Simulation summary

With DFT-LDA, we obtain for hexagonal nickel telluride (NiTe₂) [P6₃/mmc] (remark: doubtful: it includes the strain energy of another functional's geometry) an energy relative to the Pa-3 structure of 84.84 meV/atom. Calculations on trigonal GeMg₂O₄ [P3̄m1] (-1.6% uniaxial strain along [11-20]) with r2SCAN meta-GGA yield a volume of 10.8 Å³/atom. As measured, unstrained GeMg2O4 (Fd-3m) has a volume of 10.01 Å³/atom (diffraction). Calculations on orthorhombic ordered Hf₀.₅Zr₀.₅O₂ [Pmmn] (+6.75% shear strain between [100] and [001]) with mBJ yield a calculated band gap of 5.32 eV. With rSCAN, we obtain for orthorhombic AsGaInN [Pmm2] a calculated band gap of 0.00 eV.